DFT results

Sn2ZrF8 (tin zirconium fluoride) (C2/m), (001)-plane biaxial strain: -2.4%
functional: HSE
theoretical minimum direct energy gap: 4.955 eV

RbInSe (rubidium indium selenide) (Cmcm)
functional: r²SCAN
remark: doubtful: the gap is so narrow that the bands may be crossed or inverted
theoretical minimum direct energy gap: 0.137 eV

KBr2 (potassium bromide) (C2/m), +4.5% biaxial strain parallel to (100), zero out-of-plane strain
functional: r²SCAN
remark: doubtful: this method may have relaxed the cell to another structure than the given one
theoretical minimum direct energy gap: 2.489 eV

BaV2PdO8 (P-3), -1% biaxial strain in the (11-20) plane
functional: HSE
theoretical minimum direct energy gap: 3.444 eV

6H-silicon carbide, at 5 GPa
functional: GFN1-xTB (tight binding)
theoretical minimum direct energy gap: 2.965 eV
experimental value: SiC (3C, F-43m) at ambient pressure: smallest direct gap = 6.0 eV (298 K)

CaCu2O4 (calcium copper oxide) (I41/a)
functional: r2SCAN0
theoretical minimum direct energy gap: 3.194 eV

orthorhombic tridymite (silicon dioxide) (C2221), (100)-plane biaxial strain: -2%
functional: AM05
theoretical minimum direct energy gap: 5.921 eV
experimental value: unstrained SiO2 (P42/mnm): optical gap = 8.75 eV (single crystal, 290 K, optical absorption threshold)

Ca3Se2Te (P-3m1), at 2 GPa
functional: DD-PBE0
theoretical minimum direct energy gap: 3.264 eV

AlInSi2S6 (Cm)
functional: HSE06+D3(BJ)
theoretical minimum direct energy gap: 2.466 eV

Hf2ZrTiO8 (hafnium zirconium titanium oxide) (Cmm2)
functional: HSE
theoretical minimum direct energy gap: 4.336 eV

SrLiBi intermetallic (P63/mmc)
functional: HSE
theoretical minimum direct energy gap: 1.212 eV
reciprocal of the direction-averaged inverse hole effective mass: 0.144 mₑ

InGaB2N4 (Amm2)
functional: GGA-PBEsol
theoretical minimum direct energy gap: 1.805 eV

Sr3AsSb (Pmmn)
functional: evGW@r2SCAN
theoretical minimum direct energy gap: 1.436 eV

Sr4AsBiO (I4mm)
functional: HISS
theoretical minimum direct energy gap: 1.997 eV

In3AlAs4 (P3m1), +1.5% biaxial strain in the (0001) plane, other dimensions held
functional: r²SCAN
theoretical minimum direct energy gap: 0.429 eV

Fr2CsK3Br6 (francium cesium potassium bromide) (C2/m)
functional: HSEsol+SOC
theoretical minimum direct energy gap: 4.885 eV

cubic cadmium selenide (F-43m), (110)-plane biaxial strain: +1%
functional: EV93
theoretical minimum direct energy gap: 1.158 eV
experimental value: unstrained CdSe (zincblende, F-43m): band gap = 1.7 eV (300 K)

Ca2Y2AgAuTe6 (Amm2)
functional: DFT-LDA
theoretical minimum direct energy gap: 0.769 eV

SrCaGe2Se4 (P2/m), (001)-plane biaxial strain: -2.4%
functional: HSE
theoretical minimum direct energy gap: 2.063 eV

Se5S3 (P1), at 2 GPa
functional: M05-2X
theoretical minimum direct energy gap: 4.933 eV

BeCdSe2 (beryllium cadmium selenide) (Cm), (010)-plane biaxial strain: -2.25%
functional: HSE
theoretical minimum direct energy gap: 2.738 eV

V2MoO8 (Cmm2)
functional: DD-r2SCANH
theoretical minimum direct energy gap: 3.076 eV

A-type yttrium(III) oxide, at 8 GPa
functional: HSE
theoretical minimum direct energy gap: 6.395 eV
experimental value: Y2O3 (cubic, Ia-3) at ambient pressure: band gap = 5.6 eV

SiGe (P-6m2), +1% biaxial strain parallel to (0001), zero out-of-plane strain
functional: HSE
theoretical minimum direct energy gap: 0.998 eV
strain energy Es: 2.776 meV/atom
average in-plane normal stress (+ tensile, − compressive): 2.174 GPa

HfZrO4 (P-4m2), +4.5% shear strain between [001] and [110]
functional: SCAN0
theoretical minimum direct energy gap: 7.195 eV

CdHgZn6Se8 (P3m1)
functional: GGA-PBEsol
theoretical minimum direct energy gap: 0.271 eV

Mg3NSb (Pm-3m), +1.6% biaxial strain parallel to (001), zero out-of-plane strain
functional: r²SCAN
theoretical minimum direct energy gap: 1.224 eV
experimental value: Mg3NSb (Pm-3m): smallest direct gap = 1.3 eV (film, 295 K, optical absorption onset)

ScRhZn4 (F-43m), +2.4% uniaxial strain along [001], other dimensions held
functional: GGA-PBEsol
theoretical minimum direct energy gap: 0.562 eV

Sn2Si3 (tin silicide) (C2/m)
functional: HSE
theoretical minimum direct energy gap: 0.804 eV

GeSi7 (Cm), (001)-plane biaxial strain: -2.4%
functional: HSE
theoretical minimum direct energy gap: 1.508 eV
strain energy Es: 15.19 meV/atom
average in-plane normal stress (+ tensile, − compressive): -5.093 GPa

Mg2Sc2MoWO8 (C2/m), at 15 GPa
functional: HSE
remark: not the ground state
theoretical minimum direct energy gap: 1.485 eV
highest spin moment of any atom: 1.520 μ_B

Al5As2Sb3 (I-4m2)
functional: r²SCAN
theoretical minimum direct energy gap: 1.400 eV